BLYP gives ZrIr2Zn (P4/mmm, No. 123) an energy of formation of -0.72 eV per atom.
PBEsol gives BeCdSeTe (I212121) an energy of formation of -0.48 eV per atom.
rev-vdW-DF2 gives BaNiCuSi (P-6m2, No. 187) (remark: doubtful: it includes the strain energy of another functional's geometry) an energy of formation of -0.36 eV per atom.
r2SCAN predicts that Cd3S2Te (P3m1) has an energy of formation of -0.69 eV per atom.
LDA predicts that ZrSn2S6 (C2/m) has an energy of formation of -0.87 eV per atom.
LDA gives TaNiGe (P-6m2) an energy of formation of -0.39 eV per atom.
Experiment gives AlPt3 (P4/mbm) a formation enthalpy of -280 kJ/mol (quoted from the de Boer 1988 and Pretorius 1991 compilations). RPA@r²SCAN gives gamma′-AlPt3 an energy of formation of -0.71 eV per atom.
PBEsol+SOC gives CaLaPdAu (Amm2, No. 38) (remark: doubtful: it includes the strain energy of another functional's geometry) an energy of formation of -0.76 eV per atom.
PET-OMAD-S (machine-learned potential) predicts that Mg3AuN (Pm-3m) has an energy of formation of -0.60 eV per atom.
rMS-RPBEl predicts that GeSi5C5Sn (P3m1, No. 156) has an energy of formation of 0.21 eV per atom.
RPA@r²SCAN gives Co2IrSi3 (P4/mmm) an energy of formation of -0.21 eV per atom.
HSE06+D3(BJ) predicts that ordered GaTe0.25Se0.25S0.5 (Cm, No. 8) has an energy of formation of -0.65 eV per atom.
SG4 gives Rb2Te (P4/nmm) an energy of formation of -0.87 eV per atom.
PBEsol predicts that ordered Sn0.5Si0.5Pb3 (P3m1, No. 156) has an energy of formation of 0.36 eV per atom.
WC predicts that HfCoGa5 (P4/mmm, No. 123) has an energy of formation of -0.40 eV per atom.
PET-OMat-S (machine-learned potential) gives SrAg5 (F-43m) an energy of formation of -0.16 eV per atom.